Computed values

DFT (PBEsol) predicts that Au4InAg (No. 146) has a theoretical density of 16.06 g/cm^3, an average distance from each atom to its closest neighbor of 2.885 angstrom, a lattice parameter a of 5.016 angstrom, a cell length c of 14.38 angstrom and a mean Ag-site bond distance (CN = 16) of 3.208 angstrom. DFT-LDA gives TiNbWN3 (No. 156) a mean density of states in a window of roughly ±0.2 eV centred on E_F of 0.421 states/eV per atom. DFT (PBE) gives Cu2TeSe (P-6m2) (-3% biaxial strain in the (0001) plane) a lowest zone-center optical phonon frequency (negative if imaginary) of 90.49 cm^-1. DFT (r2SCAN) predicts that HfPtSi (No. 216) has a calculated VBM–CBM gap of 1.55 eV. PET-MAD-S 1.6 (machine-learned potential) predicts that InGaN2 (Pmc21) (-1.5% uniaxial strain along [010]) has a strain energy of 2.057 meV/atom and a uniaxial stress (tension positive) of -3.265 GPa. DFT (PBEsol) gives Co6TiSiGe5 (P6mm) a cell volume per atom of 12.3 Å^3/atom. PET-OMat-S+D3(BJ) (machine-learned potential) gives Sn3S5Se (No. 156) (biaxially strained by -2.25% in the (0001) plane) a strain energy of 10.81 meV/atom and an avg. in-plane stress (+ = tension) of -3.485 GPa. DFT (PBEsol) predicts that ordered HgSe0.25Te0.75 (No. 166) (remark: doubtful) has a mean density of states in a window of roughly ±0.2 eV centred on E_F of 0.466 states/eV per atom. PW91 gives YGa2N3 (No. 164) a m_e* of 0.29 m_e. PBE+D3(BJ) predicts that AsPSe3 (No. 12) has a polycrystalline shear modulus in the Voigt-Reuss-Hill approximation of 27.29 GPa, an E_VRH of 64.65 GPa and a ν_VRH of 0.184. DFT-LDA predicts that GeSc2TiO6 (No. 146) (biaxially strained by +2% in the (0001) plane) has an out-of-plane strain ε_⊥ for the (0001) orientation of -2.549 %. DFT (PBEsol) predicts that rutile VO2 (P42/mnm) (+1.2% biaxial strain in the (110) plane) (remark: doubtful) has a strain energy of 5.163 meV/atom. DFT (PBE) predicts that Na4PNCl2 (No. 156) has a cell volume per atom of 21.5 Å^3/atom. DFT (PBE) predicts that hexagonal CdTe (external pressure of 1.5 GPa) has a lowest zone-center optical phonon frequency (negative if imaginary) of 24.94 cm^-1. DFT (r2SCAN) gives WTiO4 (No. 31) (+2% (001) biaxial strain, out-of-plane dimension fixed) an average distance from each atom to its closest neighbor of 1.961 angstrom, a minimum first-shell distance around Ti of 1.909 angstrom and a maximum first-shell bond length around titanium of 2.122 angstrom. DFT (r2SCAN) predicts that PtPdSi2 (No. 26) (biaxially strained by +3% in the (001) plane) has a mean density of states in a window of roughly ±0.2 eV centred on E_F of 0.255 states/eV per atom. r2SCAN+rVV10 predicts that CaZnGeAs2 (No. 187) has a mean density of states in a window of roughly ±0.2 eV centred on E_F of 0.042 states/eV per atom. PET-OMat-S (machine-learned potential) predicts that TiNbMo2O10 (No. 99) has a cell volume per atom of 14.6 Å^3/atom. AM05 gives B2 CdAu (No. 221) a cell volume per atom of 18.3 Å^3/atom. Measurements on it find a volume of 18.30 Å³/atom (diffraction). DFT-LDA predicts that ordered Al0.75Ga0.25P (No. 8) has a calculated VBM–CBM gap of 1.52 eV. PET-MAD-S 1.6 (machine-learned potential) gives Hg3ZnCdSeTe4 (No. 8) (biaxially strained by +2.4% in the (010) plane) a cell volume per atom of 33.6 Å^3/atom. DFT (PBEsol) predicts that Ga5AlP4As2 (No. 8) (biaxially strained by -1.5% in the (100) plane) has a cell volume per atom of 20.6 Å^3/atom. PET-OMAD-S (machine-learned potential) gives NbReSi4 (No. 12) a bulk modulus B of 195 GPa. SevenNet-l3i5 (machine-learned potential) gives Pd3Ru2NiSi3 (No. 6) a bulk modulus B of 217 GPa.